First-principles data

Formula & Space group & Case & Method & Remark & Result & experimental value \\
\hline
FrRb3Te2 & P-4m2 & P substituting for Te, 1 in 8 & HSE & - & computed widest band gap in the vicinity of the Fermi level 1.355 eV; computed electronic gap between occupied and empty levels 1.355 eV; total magnetization of the cell 1 Bohr magnetons & - \\
monoclinic wolframite scandium niobate & - & Sb_Nb defect, sublattice concentration 1/4 & DD-r²SCANH+SOC & - & computed widest band gap in the vicinity of the Fermi level 5.775 eV; computed electronic gap between occupied and empty levels 5.775 eV & undoped ScNbO4 (monoclinic wolframite-type, P2/c): band gap = 4.8 eV (powder, UV-vis diffuse reflectance) \\
ordered Ga0.5Al0.5P0.5As0.5 & #25 & neutral Ga_As defect, 32-atom host supercell & r²SCAN & doubtful & computed widest band gap in the vicinity of the Fermi level 0.447 eV & - \\
Y6ZnGeN8 & #111 & - & GGA-PBEsol & - & computed widest band gap in the vicinity of the Fermi level 0.382 eV; computed electronic gap between occupied and empty levels 0.382 eV & - \\
MgCd4Se2Te3 & Cm & neutral Se-on-Te antisite (next to 3 Cd and 1 Mg), 30-atom cell & HSE & - & computed widest band gap in the vicinity of the Fermi level 1.577 eV; computed electronic gap between occupied and empty levels 1.577 eV & - \\
ordered Sc0.2In0.6Ga0.2N & #160 & neutral Va_N defect (next to 1 Ga and 3 In), 30-atom host supercell & GGA-PBEsol & - & computed widest band gap in the vicinity of the Fermi level 0.671 eV; computed electronic gap between occupied and empty levels 0.000 eV & - \\
thorium(IV) nitride & #166 & P_N defect (3-fold site), x_P = 3.57% & DSH & - & computed widest band gap in the vicinity of the Fermi level 2.597 eV; computed electronic gap between occupied and empty levels 2.597 eV & undoped Th3N4 (R-3m): band gap = 1.7 eV \\
wurtzite zinc selenide & - & - & HSE & - & computed widest band gap in the vicinity of the Fermi level 2.377 eV; computed electronic gap between occupied and empty levels 2.377 eV & band gap = 2.8 eV (wurtzite, 300 K, direct) \\
ordered Mg2Sn0.5Si0.5O4 & #156 & - & GW (G0W0 from r²SCAN) & - & computed widest band gap in the vicinity of the Fermi level 5.689 eV; computed electronic gap between occupied and empty levels 5.689 eV & - \\
ordered Cd0.5Zn0.5Se0.875Te0.125 & #156 & neutral Va_Se defect (site 6 of 7), 48-atom host supercell & HSEsol & - & computed widest band gap in the vicinity of the Fermi level 0.739 eV; computed electronic gap between occupied and empty levels 0.739 eV & - \\
strontium hexafluorogermanate & #148 & neutral F_i defect, 32-atom host supercell & GGA-PBEsol & - & computed widest band gap in the vicinity of the Fermi level 4.843 eV; computed electronic gap between occupied and empty levels 1.308 eV & - \\
magnesium acetylide & #136 & - & TPSSh & - & computed widest band gap in the vicinity of the Fermi level 3.458 eV; computed electronic gap between occupied and empty levels 3.458 eV & - \\
sillimanite (Al2SiO5) & Pnma & Bi substituting for Si, 1 in 4 & DFT-LDA & - & computed widest band gap in the vicinity of the Fermi level 3.231 eV; computed electronic gap between occupied and empty levels 0.016 eV & undoped Al2SiO5 (Pnma): band gap = 9.1 eV (single crystal, XPS valence edge plus core-level electron energy loss onset) \\
Fr2PdBr6 & #225 & neutral Va_Fr defect, 36-atom host supercell & SCAN+rVV10 & - & computed widest band gap in the vicinity of the Fermi level 0.981 eV; computed electronic gap between occupied and empty levels 0.000 eV & - \\
ordered In0.75Al0.25P0.5Sb0.5 & #35 & neutral Sb_Al defect, 32-atom host supercell & HSE & - & computed widest band gap in the vicinity of the Fermi level 0.622 eV; computed electronic gap between occupied and empty levels 0.622 eV & - \\
Ca2MnSbO6 & #12 & - & HSEsol & not the ground state & computed widest band gap in the vicinity of the Fermi level 2.314 eV; computed electronic gap between occupied and empty levels 2.314 eV; largest local spin magnetic moment μ_spin 3.486 Bohr magnetons & - \\
magnesium fluoride & #60 & - & DD-r²SCANH & - & computed widest band gap in the vicinity of the Fermi level 13.62 eV; computed electronic gap between occupied and empty levels 13.62 eV & MgF2 (P42/mnm): band gap = 12.0 eV \\
YSc4CuS8 & #160 & neutral Va_Sc defect (6-fold site), 28-atom host supercell & SCAN+rVV10 & - & computed widest band gap in the vicinity of the Fermi level 1.632 eV; computed electronic gap between occupied and empty levels 0.000 eV & - \\
In6AlP6As & #1 & Se_P defect (site 4 of 6), sublattice concentration 1/12 & HSE & - & computed widest band gap in the vicinity of the Fermi level 1.254 eV; computed electronic gap between occupied and empty levels 0.000 eV & - \\
Na3Ca3AlP4 & #186 & neutral Va_Ca defect, 44-atom host supercell & GGA-PBEsol & - & computed widest band gap in the vicinity of the Fermi level 1.164 eV; computed electronic gap between occupied and empty levels 0.000 eV & - \\
ordered LaCd0.5Zn0.5AsO & #115 & Se_O defect (site 1 of 2), sublattice concentration 1/16 & BEEF-vdW & - & computed widest band gap in the vicinity of the Fermi level 0.850 eV; computed electronic gap between occupied and empty levels 0.850 eV & - \\
ordered GeS0.25Te0.75 & #8 & neutral Va_S defect (site 1 of 2), 32-atom host supercell & HISS+SOC & - & computed widest band gap in the vicinity of the Fermi level 0.668 eV; computed electronic gap between occupied and empty levels 0.668 eV & - \\
Mo4S2Se5Te & Pm & neutral Se-on-S antisite (site 2 of 2), 24-atom cell & r²SCAN+D3(BJ)+SOC & - & computed widest band gap in the vicinity of the Fermi level 0.804 eV; computed electronic gap between occupied and empty levels 0.804 eV & - \\
In4Al3As7 & #44 & - & r²SCAN & - & computed widest band gap in the vicinity of the Fermi level 0.773 eV; computed electronic gap between occupied and empty levels 0.773 eV & - \\